DFT results

## Pb$_{3}$Mg$_{2}$Se$_{2}$Te$_{3}$ (Immm, no. 71)
HSE06 results
calculated band gap: 1.4 eV

## Sr2ScRuO6 (No. 12)
B3LYP results
remark: not the ground state
calculated widest gap near the Fermi level: 2.079 eV
calculated gap between filled and empty levels: 2.079 eV
largest spin moment on one atom: 1.808 μB
experiment: Sr2ScRuO6 (P21/c): ordered moment 1.97 μB (for Ru, 3 K, neutron powder diffraction)

## CrAl3 (I4/mmm), Mo substituting for Cr, 1 in 8
r2SCAN results
substitution energy: -0.4 eV

## Ga2S2Te (I41md), I substituting for Te, 1 in 6
HSE06 results
calculated widest gap near the Fermi level: 2.330 eV
calculated gap between filled and empty levels: 0.000 eV

## SnSi$_{6}$ (C2/m, no. 12), neutral Sn vacancy, 42-atom cell, Sn-rich
MACE-MPA-0 (machine-learned potential) results
defect formation energy: 1.9 eV

## Mg$_{3}$Zn$_{5}$S$_{5}$Te$_{3}$ (P3m1, no. 156), Sb substitutional on S (site 5 of 5), 1 in 15
LDA results
remark: doubtful: the moment doesn't fit the electron count, so bands are partly filled on this k-mesh
net spin moment of the cell: 0.677 μB
largest spin moment on one atom: 0.235 μB

## Ta$_{2}$MoS$_{5}$Se (Cm, no. 8)
rVV10 results
volume: 20 Å³/atom

## Sc$_{3}$Bi$_{2}$Se (C2/m, no. 12), neutral Bi vacancy (site 2 of 3), 36-atom cell, from the pure elements
HSE06 results
remark: doubtful: it includes the strain energy of another functional's geometry
defect formation energy: 2.8 eV